Calculated properties

We ran SevenNet-0 (machine-learned potential) on rhombohedral Sc4SeTe2 in R-3m, #166 and found that its formation energy from the elements is -1.1 eV per atom.
When tetragonal VPt in P4/nmm, #129 (on the lattice of VNi) is calculated with MS2, the N(E) within ~0.2 eV of EF is 0.708 states/eV per atom and the mean Fermi velocity ⟨vF⟩ is 3.782 10⁵ m/s.
We ran GW (G₀W₀@r²SCAN) on orthorhombic Ca3MgS4 in Cmmm, #65 and found that its theoretical direct gap Eg,dir is 4.547 eV and its median photon energy of the optical transitions is 8.666 eV.
When monoclinic WPt2Ni2 in C2/m, #12 is calculated with MACE-MPA-0 (machine-learned potential), the bulk modulus B is 268 GPa.
When tetragonal Hg4MnSe4Te in I-4, #82 is calculated with HSE, the magnetization M is 0.5 μB/atom.
When rhombohedral elemental gallium in R-3m, #166 (-2.25% biaxial strain in the (0001) plane) is calculated with r²SCAN, the N(E) within ~0.4 eV of EF is 0.194 states/eV per atom and the mean in-plane stress σ∥ (positive = tensile) is -2.874 GPa.
When Ti4SnS10 in C2/m (+1.2% biaxial strain in the (001) plane) is calculated with HSE06+D3, the unit-cell edge length a is 13.32 angstrom, the b-axis length is 3.488 angstrom, the cell parameter along the c axis is 13.37 angstrom, the volumetric mass density is 3.373 g/cm3, the average nearest-neighbor distance is 2.403 angstrom and the shortest Ti nearest-neighbour distance is 2.350 angstrom.
We ran GGA-PBEsol on tetragonal Gd3HfO in P-4m2, #115 and found that its N(E) within ~0.4 eV of EF is 1.028 states/eV per atom, its modulus of rigidity (Hill average) is 43.53 GPa, its Young's modulus (Voigt–Reuss–Hill average) is 110.9 GPa, its C11 is 124.2 GPa, its C12 is 59.75 GPa and its C13 is 60.80 GPa.
We ran r²SCAN on tetragonal ordered Hf0.5Ti2.5Si2 in P4/m, #83 and found that its average volume per atom is 16 Å³ per atom.
We ran r²SCAN on monoclinic Nb4Co3Ni3Cu2 in Pm, #6 (-0.8% biaxial strain in the (001) plane) and found that its average volume per atom is 13 Å³ per atom.
When CrHg3 in I4/mmm is calculated with WC (remark: not the ground state), the theoretical E_gap is 0.0 eV.
When orthorhombic barium metaniobate in Pmma, #51 (+2.4% biaxial strain in the (001) plane) is calculated with B3LYP, the theoretical direct gap Eg,dir is 4.053 eV. As measured, unstrained BaNb2O6 (C2221) has a band gap of 3.77 eV (powder, diffuse reflectance).
We ran rVV10 on W3TaS6Se2 in P3m1 and found that its formation energy from the elements is -0.8 eV per atom.
We ran r²SCAN on tetragonal ordered Mo0.5W0.5O3 in P4mm, #99 (-2.4% uniaxial strain along [110]) and found that its unit-cell edge length a is 5.225 angstrom, its cell parameter along the c axis is 4.084 angstrom, its volumetric mass density is 5.599 g/cm3, its average nearest-neighbor distance is 1.797 angstrom, its shortest Mo nearest-neighbour distance is 1.702 angstrom and its largest Mo–ligand distance in the first coordination shell is 1.905 angstrom.
When ScAgSe2 in P-3m1 (+1.5% biaxial strain in the (10-10) plane) is calculated with r²SCAN (remark: doubtful), the electron band mass is 0.55 m_e.
When trigonal KMgBiI6 in P312, #149 is calculated with HSE, the electron band mass is 1.03 m_e.
We ran HSE on trigonal InGa3SbAs3 in P3m1, #156 (remark: doubtful: it includes the strain energy of another functional's geometry) and found that its formation energy from the elements is -0.3 eV per atom.
We ran PET-OMAD-S (machine-learned potential) on tetragonal ordered Mg0.125Cd0.875Te in I-42m, #121 and found that its average volume per atom is 34 Å³ per atom.
When monoclinic Ga2AlB2As5 in Cm, #8 (-0.5% biaxial strain in the (010) plane) is calculated with r²SCAN, the average volume per atom is 19 Å³ per atom.
When monoclinic Ag2ZnSnS3Te in Cm, #8 (+3% shear strain between [100] and [010]) is calculated with HSE, the theoretical E_gap is 1.0 eV.
When trigonal Sn4SiS4Se6 in P3m1, #156 is calculated with HSE06+D3, the theoretical E_gap is 0.9 eV.
We ran r²SCAN on tetragonal Ba2Nb5O9 in P4/mmm, #123 (+2.25% biaxial strain in the (100) plane) and found that its average volume per atom is 14 Å³ per atom. Measurements on unstrained Ba2Nb5O9 (P4/mmm) find a volume of 13.29 Å³/atom (diffraction).
We ran GGA-PBEsol on B1 yttrium(III) nitride (+1.5% uniaxial strain along [001], other dimensions held) and found that its strong-absorption onset (α = 10 μm⁻¹) is 0.869 eV, its reflectivity R(λ = 589 nm) is 28.55 %, its index of refraction n for 589 nm light is 2.865, its 589 nm extinction coefficient is 1.049, its index of refraction n for 193 nm light is 2.501 and its 193 nm extinction coefficient is 1.302.
We ran r²SCAN on PbHg5Se6 in C2/m and found that its average volume per atom is 26 Å³ per atom.
We ran PBEsol0 on rhombohedral Sc2Y2GaN5 in R-3m, #166 (on the lattice of Sc2In2GaN5) and found that its C33 is 492.1 GPa, its C44 is 161.4 GPa, its νH is 0.267, its longitudinal wave velocity of the polycrystalline aggregate is 8.832 km s⁻¹, its polycrystalline shear wave velocity is 4.981 km s⁻¹ and its θD from the mean sound velocity is 739.2 K.
When UAu2Si2 in P4/nmm is calculated with PBEsol+SOC (remark: not the ground state), the N(E) within ~0.2 eV of EF is 1.477 states/eV per atom, the maximum local spin moment is 1.974 Bohr magnetons and the largest absolute orbital contribution to an atom's magnetic moment is 3.007 Bohr magnetons. In experiments on UAu2Si2 (I4/mmm), the ordered moment is 0.9 μB (for U, give or take 0.1, in an up-up-down pattern of equal moments, at 2 K, by neutron diffraction and magnetisation, on a single crystal).
We ran r²SCAN on tetragonal Ti2NbMn3 in P4/mmm, #123 (-1.5% uniaxial strain along [001]) and found that its avg. transverse strain εT is 0.363 %.
We ran PET-OMAD-S+D3(BJ) (machine-learned potential) on orthorhombic Al3B4P5As2 in Imm2, #44 (-1.5% biaxial strain in the (010) plane) and found that its average volume per atom is 15 Å³ per atom.
We ran LAK on LiScRhPt in F-43m (on the lattice of MgScRhPt) and found that its N(E) within ~0.2 eV of EF is 0.344 states/eV per atom and its mean Fermi velocity ⟨vF⟩ is 7.820 10⁵ m/s.
When tetragonal Cu2MnGeS4 in I-42m, #121 is calculated with HSE, the volumetric mass density is 4.097 g/cm3, the average nearest-neighbor distance is 2.281 angstrom, the unit-cell edge length a is 5.431 angstrom, the cell parameter along the c axis is 10.52 angstrom and the average nearest-neighbor distance at the 4-coordinate Mn site is 2.448 angstrom. When Cu2MnGeS4 (orthorhombic, Pmn21) is measured, the density is 4.11 g/cm³ (X-ray density).
When C4HN5 in P21/c is calculated with r²SCAN+D3(BJ), the theoretical direct gap Eg,dir is 4.226 eV.
When monoclinic C2H4N2Se2 in P21/c, #14 is calculated with DD-r²SCANH, the theoretical E_gap is 3.6 eV.